Calculated properties

Task: estimate the PET-OMAD-S (machine-learned potential) result for MgNb2Ni3 intermetallic in P4/mmm (-0.8% isotropic strain within the (001) plane) (remark: without LO-TO splitting).
Answer: highest Γ-point phonon frequency 285 cm^-1

Task: estimate the optPBE-vdW result for CaSn2 intermetallic in P-3m1 (remark: without LO-TO splitting).
Answer: highest Γ-point phonon frequency 149 cm^-1

Task: estimate the AM05 result for InN (indium nitride) in F-43m (P = 5 GPa) (remark: without LO-TO splitting).
Answer: highest Γ-point phonon frequency 473 cm^-1
In experiments on InN (F-43m), the highest zone-centre phonon is 457 cm⁻¹ (film, Raman scattering).

Task: estimate the HSE06 hybrid DFT result for Ga5InP3Sb3 in P3m1 (remark: without LO-TO splitting).
Answer: highest Γ-point phonon frequency 361 cm^-1